Li$_2$O (P4$_2$/mnm, tetragonal), -2.4% biaxial strain in the (110) plane
functional: LDA
direction-averaged optical dielectric constant: 3.030
zero-frequency electronic refractive index (directional average): 1.741
expt.: unstrained Li2O (Fm-3m): electronic permittivity = 2.68 (infrared reflectivity), refractive index = 1.644 (at 589 nm, handbook value)

MgPb$_4$Se$_3$S$_2$ (Immm, orthorhombic)
functional: r2SCAN
remark: doubtful
direction-averaged optical dielectric constant: 13.09
zero-frequency electronic refractive index (directional average): 3.618

CaCdBi$_2$S$_4$Br$_2$ (C2/m, monoclinic)
functional: PBEsol
direction-averaged optical dielectric constant: 7.709
zero-frequency electronic refractive index (directional average): 2.777

ordered Sr$_2$MgSb$_{1.5}$As$_{0.5}$ (Cm, monoclinic)
functional: r2SCAN
direction-averaged optical dielectric constant: 8.118
zero-frequency electronic refractive index (directional average): 2.849

YTlTe$_2$ (R$\bar{3}$m, rhombohedral)
functional: AM05
direction-averaged optical dielectric constant: 9.867
zero-frequency electronic refractive index (directional average): 3.141

Li2SiS3 (Cc)
functional: PBEsol
direction-averaged optical dielectric constant: 4.470
zero-frequency electronic refractive index (directional average): 2.114

K5AuI2Br2 (Cm)
functional: r2SCAN
direction-averaged optical dielectric constant: 2.812
zero-frequency electronic refractive index (directional average): 1.677

Sr$_2$MgSbAs (Cmc2$_1$, orthorhombic)
functional: AK13
direction-averaged optical dielectric constant: 6.886
zero-frequency electronic refractive index (directional average): 2.624

ZnSiPSb (Cc, monoclinic), -0.75% biaxial strain in the (001) plane
functional: r²SCAN+D3(BJ)-ATM
remark: doubtful
direction-averaged optical dielectric constant: 12.23
zero-frequency electronic refractive index (directional average): 3.497

Y$_3$Sc$_2$InN$_6$ (C2/m, monoclinic)
functional: r2SCAN
remark: doubtful
direction-averaged optical dielectric constant: 8.668
zero-frequency electronic refractive index (directional average): 2.944

ordered RbMgAs$_{0.5}$Sb$_{0.5}$ (P4mm, tetragonal)
functional: N12
remark: doubtful
direction-averaged optical dielectric constant: 8.272
zero-frequency electronic refractive index (directional average): 2.876

Sr4Sb2O (I4mm)
functional: r²SCAN+D3(BJ)-ATM
direction-averaged optical dielectric constant: 7.157
zero-frequency electronic refractive index (directional average): 2.675

ZnAlAsS (R3m)
functional: LDA
remark: doubtful
direction-averaged optical dielectric constant: 7.812
zero-frequency electronic refractive index (directional average): 2.795

CsLi$_2$Sb (Pmmn, orthorhombic)
functional: PBEsol
remark: doubtful
direction-averaged optical dielectric constant: 6.617
zero-frequency electronic refractive index (directional average): 2.572

Pb$_2$SnZnSe$_4$ (Pm, monoclinic)
functional: PBEsol
remark: doubtful
direction-averaged optical dielectric constant: 10.49
zero-frequency electronic refractive index (directional average): 3.238

cotunnite-type CaCl$_2$
functional: r²SCAN+D3(BJ)-ATM
direction-averaged optical dielectric constant: 3.170
zero-frequency electronic refractive index (directional average): 1.780
expt.: CaCl2 (phase not stated): refractive index = 1.52 (orthorhombic)

ZrTiPdPtSi$_2$ (I2$_1$2$_1$2$_1$, orthorhombic)
functional: PBEsol
remark: doubtful
direction-averaged optical dielectric constant: 18.42
zero-frequency electronic refractive index (directional average): 4.292

ordered Cs$_{0.25}$Rb$_{0.75}$I$_2$ (Cm, monoclinic)
functional: PBEsol
remark: doubtful
direction-averaged optical dielectric constant: 6.588
zero-frequency electronic refractive index (directional average): 2.567

CdSiP$_2$ chalcopyrite, -1% biaxial strain in the (100) plane
functional: PBEsol
remark: doubtful
direction-averaged optical dielectric constant: 11.05
zero-frequency electronic refractive index (directional average): 3.325
expt.: unstrained CdSiP2 (I-42d): refractive index = 3.379 (at 632.8 nm, along c, 300 K)

Ag$_2$SiSe$_3$ (P2$_1$/c, monoclinic)
functional: PBEsol
remark: doubtful
direction-averaged optical dielectric constant: 9.131
zero-frequency electronic refractive index (directional average): 3.022

K$_2$Na$_2$SiO$_4$ (C2/m, monoclinic)
functional: r²SCAN+D3(BJ)
remark: doubtful
direction-averaged optical dielectric constant: 3.485
zero-frequency electronic refractive index (directional average): 1.867

CsTlO2 (R-3m)
functional: PBEsol
remark: doubtful
direction-averaged optical dielectric constant: 5.689
zero-frequency electronic refractive index (directional average): 2.385

ordered Cs$_{0.5}$Rb$_{0.5}$SiH$_2$ (P1, triclinic)
functional: r2SCAN
direction-averaged optical dielectric constant: 3.276
zero-frequency electronic refractive index (directional average): 1.810

K4GaI5 (I4)
functional: r2SCAN
direction-averaged optical dielectric constant: 3.226
zero-frequency electronic refractive index (directional average): 1.796
birefringence (n$_e$ − n$_o$): 0.009

CsAgSe (P4/nmm, tetragonal)
functional: SG4
remark: doubtful
direction-averaged optical dielectric constant: 6.900
zero-frequency electronic refractive index (directional average): 2.627

CsYIn$_2$I$_5$Br (P1, triclinic)
functional: r2SCAN
direction-averaged optical dielectric constant: 3.974
zero-frequency electronic refractive index (directional average): 1.993

KMg$_4$As$_3$ (P4/mmm, tetragonal)
functional: PBEsol
remark: doubtful
direction-averaged optical dielectric constant: 8.049
κ$_l$,avg (300 K): 1.675 W/(m·K)
κ$_{lat}$ ⊥ c at 300 K: 2.306 W/(m·K)
κ$_L$ along the c axis at 300 K: 0.412 W/(m·K)
isotopically pure lattice thermal conductivity κ$_{pure}$ at 300 K, averaged over x, y and z: 1.724 W/(m·K)
zero-frequency electronic refractive index (directional average): 2.837

GeO$_2$ (P1, triclinic)
functional: r2SCAN
direction-averaged optical dielectric constant: 2.272
zero-frequency electronic refractive index (directional average): 1.507
expt.: GeO2 (P42/mnm): electronic permittivity = 4.1 (in the basal plane); GeO2 (amorphous): refractive index = 1.607 (at 589 nm)

AlPO$_4$ (P2/c, monoclinic)
functional: r²SCAN+D3(BJ)-ATM
direction-averaged optical dielectric constant: 3.317
zero-frequency electronic refractive index (directional average): 1.821
expt.: AlPO4 (P3221): electronic permittivity = 2.32 (in the basal plane, optical value quoted from Weber's handbook); AlPO4 (berlinite, P3121): refractive index = 1.524 (mean of ordinary and extraordinary indices, wavelength not clearly stated)

zinc-blende CdTe (F-43m), +3% uniaxial strain along [110]
functional: r2SCAN
remark: doubtful
direction-averaged optical dielectric constant: 7.577
κ$_l$,avg (300 K): 6.067 W/(m·K)
isotopically pure lattice thermal conductivity κ$_{pure}$ at 300 K, averaged over x, y and z: 6.186 W/(m·K)
zero-frequency electronic refractive index (directional average): 2.753
expt.: unstrained CdTe (F-43m): electronic permittivity = 7.1, refractive index = 2.6 (at 10000 nm); unstrained CdTe (zincblende, F-43m): thermal conductivity = 0.06 W/(cm K)

orthorhombic YInO$_3$, +1.5% shear strain between [001] and [010]
functional: SG4
direction-averaged optical dielectric constant: 4.627
zero-frequency electronic refractive index (directional average): 2.151

ZnC4H4Se4 (C2)
functional: r²SCAN+D3(BJ)-ATM
direction-averaged optical dielectric constant: 4.022
zero-frequency electronic refractive index (directional average): 2.006